crystal, symmetry, case, method, remark, electron work function [eV], expt.
RhTiAs, P-62m, "(10-10) surface, film thickness 11.1 Å", r2SCAN+SOC, -, 3.9, -
Al3AgY3Ge2, P-62m, "(10-10) surface, film thickness 6.0 Å", r²SCAN, -, 3.0, -
NiPt4Fe4, I4/mmm, "(100) surface, film thickness 4.0 Å", HISS, -, 4.1, -
RuSrSi3, I4mm, "(100) surface, film thickness 8.4 Å", HSE06, -, 3.6, -
CaCrO3, Pnma, "(001) surface, 10.5 Å film", optPBE-vdW, not the ground state, 5.0, -
La5RuTe4, -, "(001) film, about 10 Å thick (on the ordered crystal's own axes), with Ti for the outermost Ru", PBEsol, -, 3.2, -
AlNi2P, P21/c, "(010) surface, film thickness 8.2 Å", rev-vdW-DF2, -, 4.9, -
CoNiCu2, P-6m2, "(11-20) surface, 4.9 Å film", PBEsol, -, 4.6, -
molybdenum (Mo), -, "(001)-cut slab, ~8 Å thick, outermost Mo replaced by Nb", HSE12s, -, 3.8, -
W3V3N4, P4mm, "(110) surface, film thickness 6.1 Å", HSE06, -, 3.8, -
Ni4Co3Fe2, C2/m, "(100) surface, film thickness 10.0 Å", HISS, "doubtful: the run may have ended in a false, metastable or unconverged electronic or spin state", 3.8, -
Cu2Ni7, P-62m, "(10-10) surface, film thickness 11.7 Å", r²SCAN, -, 4.9, -
ScLaC, Pmmn, "(010) surface, film thickness 9.2 Å", PBEsol, -, 2.7, -
Co2Fe3Mn2, -, "(110)-cut slab, thickness ≈ 11 Å, indices referred to the ordered cell, Pd substituted for the outermost Co", PBEsol, -, 4.7, -
CaPdBi, Pnma, "(100) surface, 3.7 Å film", r2SCAN+SOC, -, 3.5, -
CuNi3, P4/mmm, "(110) surface, film thickness 5.2 Å", r²SCAN, -, 4.9, -
GaTi3O, Cmcm, "(110) surface, film thickness 5.9 Å", SG4, -, 3.4, -
InPd7Ge2, I4/mmm, "(100) surface, film thickness 4.0 Å", HSE06, -, 4.7, -
Fe2CrV, F-43m, "(110) surface, film thickness 4.0 Å", r²SCAN, doubtful, 4.7, -
Y8Ag2Ga, -, "(100) film, about 8 Å thick (on the ordered crystal's own axes), with Cd for the outermost Ag", PBEsol, -, 3.5, -
MnFe2Ni3, Amm2, "(010) surface, 6.9 Å film", HISS, -, 4.1, -
Pt4Ca3Si2, C2/m, "(010) surface, film thickness 8.5 Å", PBEsol, -, 3.7, -
HfTiSi4, F222, "(110) surface, 4.2 Å film", PBEsol, -, 3.7, -
Ag8Ge, -, "(100)-cut slab, ~9 Å thick, outermost Ag replaced by Li", r²SCAN, -, 3.0, -
InSrBa, -, "(110)-cut slab, ~14 Å thick, outermost Ba replaced by Ca", WC, -, 2.0, -
TiV2Ir, F-43m, "(110) surface, 8.5 Å film", MS-B86bl, -, 4.5, -
Bi4Pt2Rh, C2/m, "(001) surface, film thickness 18.2 Å", PBEsol, -, 4.3, -
Zr4N3, I4/mmm, "(100) surface, 6.8 Å film", r2SCAN+D3(BJ), -, 2.6, -
NiCo2Fe2, R3m, "(11-20) surface, film thickness 7.4 Å", AM05, -, 3.7, -
YPt2Sn, P63/mmc, "(10-10) surface, 11.7 Å film", HISS, -, 3.8, -
Hf4GeSi, P4/mcc, "(101) surface, film thickness 6.1 Å", PBEsol, -, 3.5, -
9R lithium, -, "(0001) surface, film thickness 14.9 Å", HSE06, -, 3.2, Li (Im-3m): work function 2.9 eV